compound & space group & system & theory & remark & result & experiment \\
\hline
O6 Sc1 Sr2 Ta1 & No. 87 & - & r²SCAN & - & lowest zone-center optical phonon frequency (negative if imaginary) -46.18 cm-1; ⟨ε$_∞$⟩ 4.298; mean long-wavelength refractive index 2.073; linear birefringence (e-ray index minus o-ray index) 0.019 & - \\
ScNbMn2 & P4/mmm & - & LDA & - & total magnetic moment per atom 0.5 Bohr magnetons per atom & - \\
Cd4 Mg1 S2 Te3 & No. 160 & - & LDA+U & - & volume per atom 29 Å³/atom & - \\
Cs1 K1 S1 & No. 129 & - & GGA-PBEsol & - & total (electronic + ionic) dielectric constant 11 & - \\
S3 Se1 Zn4 & No. 25 & - & r²SCAN & - & a 3.860 Å; b lattice parameter 7.724 Å; c 5.452 Å; density ρ 4.461 g cm⁻³; average nearest-neighbour interatomic distance 2.347 Å & - \\
PbSiGe6 & I-4 & +3% biaxial strain in the (001) plane & r²SCAN & without LO-TO splitting & highest-frequency Γ mode without LO–TO splitting 342 cm-1 & - \\
Li2TlAlSe4 & I-4 & -3% biaxial strain in the (001) plane, other dimensions held & r²SCAN & without LO-TO splitting & highest-frequency Γ mode without LO–TO splitting 414 cm-1 & - \\
vacancy-ordered double perovskite Rb$_2$SnCl$_6$ & - & +2% uniaxial strain along [001] & r²SCAN & - & lowest zone-center optical phonon frequency (negative if imaginary) 18.35 cm-1; ⟨ε$_∞$⟩ 2.722; mean long-wavelength refractive index 1.650 & unstrained Rb2SnCl6 (Fm-3m): refractive index 1.665 (powder, at 589 nm, grain immersion in white light) \\
Ru2Co & P-62m & - & GGA-PBEsol & - & volume per atom 12 Å³/atom & - \\
N2 Sc3 Sn2 Ti1 & No. 156 & - & BEEF-vdW & - & near-Fermi-level density of states (DOS, window half-width ≈ 0.2 eV) 0.421 states/eV per atom & - \\
CsSrInI6 & P312 & - & r²SCAN+D3(BJ) & doubtful & directional harmonic mean hole mass ⟨1/m$_h$*⟩⁻¹ 6.354 mₑ & - \\
Ga2 Mg1 N4 Sn1 & No. 121 & - & GGA-PBEsol & - & volume per atom 13 Å³/atom & - \\